First-principles data

With r2SCAN+rVV10+SOC, we obtain for CaAgAl4Ge2 in R-3m, no. 166 a volume of 20.2 Å^3/atom. With DFT-HSE06, we obtain for BeHg2Zn2Se5 in I-4m2 (+2.4% uniaxial strain along [100]) a volume of 24.3 Å^3/atom. With DFT-HSE06, we obtain for CaSnS2 in P4/nmm, no. 129 (starting from the P21/m structure) a volume of 24.1 Å^3/atom. Calculations on HfZr2Ru3 in P4/mmm, no. 123 with MS1 yield a volume of 17.1 Å^3/atom. Calculations on barium zinc oxide in Cmcm, no. 63 (biaxial ε_∥ = -0.5%, (001) plane) with WC yield a volume of 15.2 Å^3/atom. As measured, unstrained BaZnO2 (P3121) has a volume of 17.00 Å³/atom (diffraction). Calculations on In3AlPAs3 in Pmm2, no. 25 (at 2 GPa) with DFT-r2SCAN yield a volume of 25.5 Å^3/atom. Calculations on BaAs2O4 in R-3m with HSE06+D3 yield a volume of 17.0 Å^3/atom. With r2SCAN-L, we obtain for NiCoO2 in R-3m a volume of 9.6 Å^3/atom. Calculations on ZnAlPS in R3m, no. 160 with DFT-r2SCAN yield a volume of 20.0 Å^3/atom. With vdW-DF2, we obtain for MgCdSeS in I41md, no. 109 a volume of 22.5 Å^3/atom. Calculations on Ag3Ga in Pm-3m, no. 221 with PET-OMat-S (machine-learned potential) yield a volume of 17.5 Å^3/atom. With PET-MAD-S 1.6 (machine-learned potential), we obtain for Cu2In4BiSbTe4 in C222, no. 21 a volume of 32.3 Å^3/atom. Calculations on Ga3Al2NSb4 in R3m with PET-OMAD-S (machine-learned potential) yield a volume of 25.2 Å^3/atom. With optB88-vdW, we obtain for ZrZnAl2 in P4/mmm, no. 123 a volume of 17.0 Å^3/atom. With DFT-PBEsol, we obtain for Cd2Hg3STe4 in Cm a volume of 32.3 Å^3/atom. Calculations on tritin tetranitride in R-3m, no. 166 with DFT (LDA) yield a volume of 12.6 Å^3/atom. Calculations on Sc2MgO4 in R3m, no. 160 with rigid-ion Morse (force field) yield a volume of 12.5 Å^3/atom. Calculations on MgCdO2 in R-3m, no. 166 (biaxial ε_∥ = +2%, (0001) plane) with DFT (LDA) yield a volume of 11.1 Å^3/atom. Calculations on stannic selenide in I4/mcm, no. 140 with r2SCAN+rVV10 yield a volume of 25.3 Å^3/atom. When SnSe2 (P-3m1) is measured, the volume is 25.73 Å³/atom (diffraction). With HISS, we obtain for monoclinic copper germanium sulphide (ε_[001] = +0.8%, uniaxial) a volume of 18.5 Å^3/atom. Calculations on La3Au2Zn in P4/mmm, no. 123 with DFT-PBEsol yield a volume of 25.4 Å^3/atom. Calculations on 1T-PdS2 in P-3m1 with r2SCAN+rVV10 yield a volume of 17.5 Å^3/atom. In experiments on PdS2 (Pbca), the volume is 18.99 Å³/atom (diffraction). With DFT-r2SCAN, we obtain for BaAsF in Cmcm, no. 63 (biaxial ε_∥ = +1%, (001) plane) a volume of 24.4 Å^3/atom. Calculations on La2NiInC in P4/mmm, no. 123 with r2SCAN+rVV10 yield a volume of 22.3 Å^3/atom. Calculations on Rh2O3(II)-type gallium sesquioxide with SCAN+rVV10 yield a volume of 9.4 Å^3/atom. In the lab, Ga2O3 (C2/m) shows a volume of 10.44 Å³/atom (273 K, diffraction). Calculations on plumbous oxide in P63mc, no. 186 with vdW-DF yield a volume of 24.4 Å^3/atom. Experimentally, PbO (P4/nmm) has a volume of 19.83 Å³/atom (295 K, diffraction). With HSEsol, we obtain for MoPt2-type VPt2 in Immm (-1.5% biaxial strain in the (010) plane) a volume of 13.7 Å^3/atom. When unstrained VPt2 (Immm) is measured, the volume is 14.39 Å³/atom (diffraction). With PET-MAD-S 1.6 (machine-learned potential), we obtain for BaAgP in P-6m2 a volume of 26.2 Å^3/atom. When BaAgP (P63/mmc) is measured, the volume is 25.76 Å³/atom (diffraction). With DFT-HSE06, we obtain for Zr3Ti3Ge2As in P-62m (+2% biaxial strain in the (0001) plane) a volume of 18.1 Å^3/atom. With PET-MAD-S 1.6+D3(BJ) (machine-learned potential), we obtain for Ba2Ag2SeTeH2 in P4mm, no. 99 a volume of 23.0 Å^3/atom. Calculations on ZrTaC in P21/m with r2SCAN+SOC yield a volume of 15.3 Å^3/atom. Calculations on Rb2AuAgTe2 in C2/m, no. 12 with DFT-PBEsol yield a volume of 39.8 Å^3/atom.